We ran DFT-LDA on ScCdInO4 (R3m) (at 7.5 GPa) and found that its volume per atom is 12.8 Å³ per atom.
We ran r2SCAN meta-GGA on N<sub>2</sub>TiZr (P4/mmm, tetragonal) and found that its volume per atom is 11.0 Å³ per atom.
When ThAu2 (P6/mmm) (at 6 GPa) is calculated with SevenNet-0 (machine-learned potential), the volume per atom is 21.8 Å³ per atom. In experiments on ThAu2 (P6/mmm) at ambient pressure, the volume is 22.06 Å³/atom (diffraction).
When nickel (Fd-3m, cubic) (under 4.5 GPa) is calculated with DFT-LDA, the volume per atom is 10.3 Å³ per atom. In experiments on Ni (Fm-3m) at ambient pressure, the volume is 10.94 Å³/atom (293 K, diffraction).
When MgO<sub>2</sub>Zn (R-3m, rhombohedral) is calculated with PBE+D3, the volume per atom is 9.7 Å³ per atom.
When HfZr2TiSi4 (Pmm2) is calculated with r²SCAN+rVV10, the volume per atom is 17.1 Å³ per atom.
When Mg2AsO5 (Pnnm) (-2% uniaxial strain along [010]) is calculated with DFT (PBEsol), the volume per atom is 13.1 Å³ per atom.
When MoSi<sub>6</sub>W<sub>2</sub> (C222, orthorhombic) (ε<sub>biax</sub> = +1.5% in the (001) plane) is calculated with WC, the volume per atom is 13.7 Å³ per atom.
When MgZnSe2 (Fd-3m) is calculated with DFT-LDA, the volume per atom is 19.1 Å³ per atom.
When CoLaMn (Imma, orthorhombic) (ε<sub>biax</sub> = -3% in the (001) plane) is calculated with PET-OMat-S (machine-learned potential), the volume per atom is 17.0 Å³ per atom.
When CaO<sub>6</sub>SrTi<sub>2</sub> (P4mm, tetragonal) (ε<sub>biax</sub> = -3% in the (001) plane) is calculated with rigid-ion Morse (force field) (remark: doubtful: it relaxed to a cell whose proportions differ from the given one's by over 8%), the volume per atom is 11.4 Å³ per atom.
When NbSe<sub>8</sub>Ta (P422, tetragonal) (ε<sub>biax</sub> = +1.6% in the (001) plane) is calculated with DFT (PBE), the volume per atom is 23.9 Å³ per atom.
We ran MACE-MPA-0 (machine-learned potential) on Bi<sub>2</sub>GeS<sub>8</sub>Sb<sub>2</sub>Sn (P2, monoclinic) and found that its volume per atom is 26.1 Å³ per atom.
We ran DFT (PBEsol) on CMgSnTe (R3m, rhombohedral) and found that its volume per atom is 24.1 Å³ per atom.
When N<sub>4</sub>Nb<sub>3</sub>Ta (Imm2, orthorhombic) is calculated with MACE-MPA-0 (machine-learned potential), the volume per atom is 10.9 Å³ per atom.
We ran MACE-MPA-0 (machine-learned potential) on CdHgMg<sub>3</sub>SSe<sub>4</sub> (Pm, monoclinic) (ε<sub>biax</sub> = -1.2% in the (001) plane) and found that its volume per atom is 27.3 Å³ per atom.
We ran DFT (PBE) on MnPdAgIn (F-43m) and found that its volume per atom is 17.2 Å³ per atom.
When Nb2Ti3N5 (I4/mmm) (+1% uniaxial strain along [100]) is calculated with DFT (PBEsol), the volume per atom is 9.9 Å³ per atom.
When half-Heusler LiZnAs (F-43m) is calculated with vdW-DF-C09, the volume per atom is 17.4 Å³ per atom.
When CoIr<sub>3</sub>Si<sub>4</sub> (Pm, monoclinic) is calculated with DFT (PBEsol), the volume per atom is 13.3 Å³ per atom.
When SnSi4C5 (R3m) (-0.5% biaxial strain in the (0001) plane) is calculated with DFT (PBE), the volume per atom is 11.5 Å³ per atom.
We ran vdW-DF on Ge<sub>2</sub>NbSi<sub>2</sub>Ti (F222, orthorhombic) and found that its volume per atom is 16.3 Å³ per atom.
We ran r2SCAN meta-GGA on HfSi<sub>4</sub>TiW<sub>2</sub> (Pmm2, orthorhombic) and found that its volume per atom is 15.5 Å³ per atom.
We ran PET-MAD-S 1.6 (machine-learned potential) on B2 InPd (-0.5% uniaxial deformation along [001]) and found that its volume per atom is 17.5 Å³ per atom.
We ran SevenNet-l3i5 (machine-learned potential) on AlC<sub>2</sub>Ta<sub>3</sub> MAX phase (-1.5% uniaxial deformation along [0001]) and found that its volume per atom is 13.4 Å³ per atom. Experimentally, unstrained AlC2Ta3 (P63/mmc) has a volume of 13.32 Å³/atom (293 K, diffraction).
When cupric oxide (P4<sub>2</sub>/mmc, tetragonal) (ε<sub>biax</sub> = -2.4% in the (001) plane) is calculated with WC, the volume per atom is 10.4 Å³ per atom. As measured, unstrained CuO (C2/c) has a volume of 10.11 Å³/atom (diffraction).
We ran DFT (PBE) on Ag<sub>2</sub>HfS<sub>6</sub>W (R3, rhombohedral) and found that its volume per atom is 20.6 Å³ per atom.
We ran DFT (PBE) on O<sub>3</sub>SnZr (Pm-3m, cubic) and found that its volume per atom is 14.5 Å³ per atom.
We ran PET-OMAD-S (machine-learned potential) on vacancy-ordered double perovskite potassium hexachlorotitanate (-0.8% uniaxial deformation along [110]) and found that its volume per atom is 25.5 Å³ per atom. When unstrained K2TiCl6 (Fm-3m) is measured, the volume is 26.08 Å³/atom (diffraction).
When As<sub>2</sub>GaIn (P3m1, trigonal) is calculated with PBE+D3(BJ), the volume per atom is 25.9 Å³ per atom.
When SnGe3Si2N8 (C2) is calculated with DFT (PBEsol), the volume per atom is 11.3 Å³ per atom.
We ran MACE-MPA-0 (machine-learned potential) on Ir<sub>2</sub>NbO<sub>8</sub>Ru (Cmm2, orthorhombic) (+1.6% uniaxial deformation along [001]) and found that its volume per atom is 11.4 Å³ per atom.